Computed values

* Ag-In-Sn compound Ag₆InSn (#123): PET-OMat-S (machine-learned potential) stiffness matrix element C44 23.68 GPa
* W (Im-3m): DFT-PBE stiffness matrix element C44 145.2 GPa, ν_VRH 0.288, polycrystalline longitudinal elastic wave velocity vl 5.160 km/s, vt (polycrystal) 2.814 km/s, θD from the mean sound velocity 369.9 K; vs expt.: C44 = 151 GPa (bcc, single crystal, 298 K), Poisson's ratio = 0.283 (298 K), longitudinal speed of sound = 5.22 km/s (polycrystal, 295 K), transverse speed of sound = 2887 m/s (293 K, annealed), Debye temperature = 315 K (average value)